Calculated properties

With vdW-DF-C09, we obtain for Ir7Pt [Cmmm] (+1.2% biaxial strain in the (010) plane) a density of electronic states g(E) within roughly 0.2 eV on either side of the Fermi level of 1.036 states/eV per atom, an energy relative to the unstrained structure of 7.497 meV/atom and an average in-plane stress (tensile positive) of 6.567 GPa.
Calculations on Cu2PtNi [Cmmm] with LDA (remark: doubtful) yield a density of electronic states g(E) within roughly 0.2 eV on either side of the Fermi level of 1.149 states/eV per atom and an electron spin polarization in an energy window around E_F of -35.26 %.
With GGA-PBEsol, we obtain for LaRhSn [#189] a density of electronic states g(E) within roughly 0.2 eV on either side of the Fermi level of 0.690 states/eV per atom.
With GGA-PBE, we obtain for Ni6AlGe [#123] a density of electronic states g(E) within roughly 0.2 eV on either side of the Fermi level of 0.828 states/eV per atom, an electron spin polarization in an energy window around E_F of -39.81 % and a maximum local spin moment of 0.190 μ_B.
Calculations on IrRh2Sn [#139] with GGA-PBE yield a density of electronic states g(E) within roughly 0.2 eV on either side of the Fermi level of 1.206 states/eV per atom and a ⟨v_F⟩ of 2.127 10⁵ m/s.
Calculations on TiHf2NbSi4 [Pmmm] (+1.2% shear strain between [010] and [001]) with GGA-PBE yield a density of electronic states g(E) within roughly 0.2 eV on either side of the Fermi level of 0.518 states/eV per atom.
With RPBE, we obtain for LiCaSn2 [F-43m] a density of electronic states g(E) within roughly 0.2 eV on either side of the Fermi level of 0.476 states/eV per atom, a ⟨v_F⟩ of 5.751 10⁵ m/s, an elastic stiffness constant C11 of 22.84 GPa, an elastic stiffness constant C12 of 36.51 GPa and an elastic stiffness constant C44 of 11.66 GPa.
With LDA, we obtain for LiCo3C [#221] (moments aligned ferromagnetically) a density of electronic states g(E) within roughly 0.2 eV on either side of the Fermi level of 1.087 states/eV per atom, an electron spin polarization in an energy window around E_F of -76.35 % and a maximum local spin moment of 0.689 μ_B.
With GGA-PBE, we obtain for W3Pt2Al4 [#21] (lattice parameters set to W3Cu2Al4 values) a density of electronic states g(E) within roughly 0.2 eV on either side of the Fermi level of 0.703 states/eV per atom.
Calculations on Pt3PdGeSi3 [Pm] (-1.5% biaxial strain in the (100) plane, other dimensions held) with GGA-PBE yield a density of electronic states g(E) within roughly 0.2 eV on either side of the Fermi level of 0.243 states/eV per atom, an energy relative to the unstrained structure of 8.458 meV/atom and an average in-plane stress (tensile positive) of -5.825 GPa.
Calculations on CdI2-type PtSe2 (uniaxial [1-100] strain of +1.2%) with PBE+D3(BJ) yield a density of electronic states g(E) within roughly 0.2 eV on either side of the Fermi level of 0.233 states/eV per atom, an energy relative to the unstrained structure of 1.177 meV/atom and an applied uniaxial stress (σ > 0 for tension) of 1.630 GPa.
Calculations on rock-salt TiN [#225] ((111)-plane biaxial strain: +2.4%, cell clamped out of plane) with SCAN yield a density of electronic states g(E) within roughly 0.2 eV on either side of the Fermi level of 0.425 states/eV per atom and a ⟨v_F⟩ of 7.033 10⁵ m/s.
Calculations on a two-dimensional crystal of PbGeCTe (both in-plane lattice constants changed by -1%) with LDA (remark: doubtful) yield a density of electronic states g(E) within roughly 0.2 eV on either side of the Fermi level of 0.200 states/eV per atom.
With GGA-PBE, we obtain for K2ReF4Cl2 [#123] (pressurized to 6 GPa) a density of electronic states g(E) within roughly 0.2 eV on either side of the Fermi level of 0.404 states/eV per atom, an electron spin polarization in an energy window around E_F of -9.91 % and a maximum local spin moment of 2.001 μ_B.
Calculations on B2 CoFe (uniaxial [001] strain of +2.4%) with MS2 yield a density of electronic states g(E) within roughly 0.2 eV on either side of the Fermi level of 0.471 states/eV per atom, a ⟨v_F⟩ of 5.268 10⁵ m/s, an electron spin polarization in an energy window around E_F of -38.28 % and a maximum local spin moment of 2.959 μ_B. In experiments on unstrained CoFe (Pm-3m), the ordered moment is 2.9 μB (for Fe, ordered alloy, neutron diffraction and magnetometer).
Calculations on a two-dimensional crystal of HgSiCSe (both in-plane lattice constants changed by +6%) with GGA-PBE yield a density of electronic states g(E) within roughly 0.2 eV on either side of the Fermi level of 0.343 states/eV per atom, an energy relative to the unstrained structure of 64.12 meV/atom and a mean in-plane stress (σ_xx + σ_yy)/2 (negative in compression) of 4.853 N/m.
With WC, we obtain for WSiC2 [R3m] a density of electronic states g(E) within roughly 0.2 eV on either side of the Fermi level of 0.393 states/eV per atom and a ⟨v_F⟩ of 3.424 10⁵ m/s.
Calculations on LiHg3Ga3Bi [#99] with WC yield a density of electronic states g(E) within roughly 0.2 eV on either side of the Fermi level of 0.348 states/eV per atom.
Calculations on Ti2YScO6 [#156] with GGA-PBEsol yield a density of electronic states g(E) within roughly 0.2 eV on either side of the Fermi level of 0.448 states/eV per atom, an electron spin polarization in an energy window around E_F of 84.52 % and a maximum local spin moment of 0.770 μ_B.
With RPBE, we obtain for CoNiGeSi [P4mm] (+3% biaxial strain in the (100) plane) a density of electronic states g(E) within roughly 0.2 eV on either side of the Fermi level of 0.513 states/eV per atom and a ⟨v_F⟩ of 3.239 10⁵ m/s.
With GGA-PBE, we obtain for KCo2Se2 [#139] (pressurized to 1.5 GPa) a density of electronic states g(E) within roughly 0.2 eV on either side of the Fermi level of 0.781 states/eV per atom, an electron spin polarization in an energy window around E_F of 33.88 % and a maximum local spin moment of 0.889 μ_B. Experiment gives KCo2Se2 (I4/mmm) at ambient pressure an ordered moment of 0.72 μB (single crystal, for Co, SQUID-VSM magnetisation).
Calculations on RuCoMnNi [#47] (lattice parameters set to RuCoPdNi values) with r²SCAN yield a density of electronic states g(E) within roughly 0.2 eV on either side of the Fermi level of 0.800 states/eV per atom, a ⟨v_F⟩ of 3.380 10⁵ m/s, an electron spin polarization in an energy window around E_F of -44.21 % and a maximum local spin moment of 3.883 μ_B.
Calculations on Nb2TiN3 [I4/mmm] (on the lattice of Hf2TiN3) with revTPSS yield a density of electronic states g(E) within roughly 0.2 eV on either side of the Fermi level of 0.498 states/eV per atom.
Calculations on Ti2Si3C3Sn2 [#160] with GGA-PBE yield a density of electronic states g(E) within roughly 0.2 eV on either side of the Fermi level of 0.468 states/eV per atom.
With WC, we obtain for PtTiSi [#216] (remark: doubtful) a density of electronic states g(E) within roughly 0.2 eV on either side of the Fermi level of 0.943 states/eV per atom and an electron spin polarization in an energy window around E_F of 35.61 %.
With LDA (VWN), we obtain for Nb4CN3 [Cmmm] a density of electronic states g(E) within roughly 0.2 eV on either side of the Fermi level of 0.415 states/eV per atom.
Calculations on Ti2VTa2C5 [#166] (biaxially strained by +1.5% in the (0001) plane) with MS2 yield a density of electronic states g(E) within roughly 0.2 eV on either side of the Fermi level of 0.355 states/eV per atom.
With RPBE, we obtain for D019 YAl3 (remark: doubtful) a density of electronic states g(E) within roughly 0.2 eV on either side of the Fermi level of 0.316 states/eV per atom.
Calculations on CuSbSe2 [#99] with LDA yield a density of electronic states g(E) within roughly 0.2 eV on either side of the Fermi level of 0.242 states/eV per atom and a ⟨v_F⟩ of 9.287 10⁵ m/s.
Calculations on gamma-CuTi-type TiAg (uniaxial [100] strain of -1.5%) with GGA-PBE yield a density of electronic states g(E) within roughly 0.2 eV on either side of the Fermi level of 0.498 states/eV per atom and a ⟨v_F⟩ of 3.675 10⁵ m/s.
Calculations on NiZnSn2 [#164] with r²SCAN yield a density of electronic states g(E) within roughly 0.2 eV on either side of the Fermi level of 0.376 states/eV per atom and a ⟨v_F⟩ of 9.102 10⁵ m/s.
Calculations on WN [#139] with LDA yield a density of electronic states g(E) within roughly 0.2 eV on either side of the Fermi level of 0.398 states/eV per atom.